First-principles data

According to the study of doping limits (r2SCAN, against HSE06's band edges), CdZn₂S₃ (space group Cmc2₁) has a VBM-referenced Fermi energy at the hole-doping limit of -0.27 eV and an n-type doping limit below the conduction band minimum of -0.12 eV. According to r2SCAN meta-GGA, La3BeSi3 (space group Imm2) has a D_calc of 5.13 g/cm3, an energy above the convex hull of competing phases of 18 meV per atom, an E_coh of 4.94 eV per atom and a density of states at the Fermi energy of 0.42 per eV per atom. According to r2SCAN meta-GGA, a neutral N-site vacancy (VN) in ScZr₆N₈ (space group Fm3̄m) has a net magnetic moment of the vacancy supercell relative to the pristine supercell of 0.00 μB. According to DFT (PBEsol), a NaB₆(100) slab (space group Pm3̄m) has a workfunction of 2.79 eV. At the r2SCAN+rVV10 level, Ag₁₆RhSn₇Se₁₆S₈ (space group Pm) shows a modulus of rigidity (G) of 11 GPa and a Young's modulus E of 31 GPa. According to r2SCAN meta-GGA, a Fe₃AlC(0001) slab (space group R3̄m) has a workfunction of 5.04 eV. At the r2SCAN+rVV10 level, T′-La2CuO4 (space group I4/mmm) shows a D_calc of 6.77 g/cm3, an energy above the convex hull of competing phases of -5 meV per atom and an E_coh of 6.35 eV per atom. Experiment gives La2CuO4 (Cmce) a density of 7.03 g/cm³ (single crystal, annealed in N2). At the HSE06 hybrid DFT level, Pb2MoO5 (space group C2/m) shows a cell volume per atom of 18.1 A^3/atom. When Pb2MoO5 (C2/m) is measured, the volume is 17.19 Å³/atom (293 K, diffraction). According to r2SCAN meta-GGA, Rh₆CuAl₅ (space group Cmmm) has a modulus of rigidity (G) of 112 GPa and a Young's modulus E of 286 GPa. According to r2SCAN+rVV10, OsAl₃ (space group P4₂/mnm) has a D_calc of 6.43 g/cm3, an energy above the convex hull of competing phases of 79 meV per atom and an E_coh of 5.37 eV per atom. At the HSE06 hybrid DFT level, CdGaAsS (space group Pca2₁) shows a calculated direct band gap of 1.72 eV and a calculated E_gap with SO coupling of 1.64 eV. At the r2SCAN meta-GGA level, Sc₂Hf₃N₄ (space group C2/m) shows a formation energy per atom of -1.84 eV per atom. At the HSE06 hybrid DFT level, BaCuScS₃ (space group Cmcm) shows a cell volume per atom of 21.4 A^3/atom. According to r2SCAN meta-GGA, murashkoite (iron monophosphide) has a formation energy per atom of -0.45 eV per atom. Experimentally, FeP (Pnma) has a formation enthalpy of -28 kcal/mol (298 K). At the DD-r2SCANH with spin-orbit coupling level, MgSn2O5 (space group Cmcm) shows a DD-r2SCANH minimum direct gap minus fundamental gap of 0.17 eV. According to r2SCAN meta-GGA, M′-type neodymium tantalate has a bulk modulus B of 159 GPa. According to r2SCAN+U, a lithium chromium titanate(001) slab (space group P4₃22) (on: anion) has an energy of adsorption Ead of H bound to an anion of -0.16 eV. At the r2SCAN meta-GGA level, Hf₃TaN (space group Pm3̄m) shows a D_calc of 13.86 g/cm3, an energy above the convex hull of competing phases of 82 meV per atom, an E_coh of 7.13 eV per atom and a density of states at the Fermi energy of 0.50 per eV per atom. According to HSE06 hybrid DFT, BaCN2 (space group R-3m) has a calculated energy band gap of 4.01 eV. At the HSE06 hybrid DFT level, LaPr₃Ga₄O₁₂ (space group Pm) (remark: 4f levels left out) shows a calculated E_gap with SO coupling of 5.49 eV. At the r2SCAN meta-GGA level, La₃ScO₆ (space group R3̄) (no spin) shows a formation energy per atom of -3.71 eV per atom. According to r2SCAN+rVV10, layered cesium antimony iodide has a particle elongation (Gibbs–Wulff construction) of 1, a flatness of the Wulff construction of 1.28, a percentage area of the main crystallographic form in the equilibrium habit of 40 %, an average surface energy of the equilibrium crystal shape of 0.16 J/m^2, a ΔEf (5 nm particle) of -0.972 eV per atom and a Wadell sphericity of the Wulff polyhedron of 0.90. According to r2SCAN+rVV10, KMgAs (space group P4/nmm) has a formation energy per atom of -0.85 eV per atom. At the r2SCAN meta-GGA level, an A15 niobium-germanium(310) slab shows an E_surf of 2.16 J/m^2.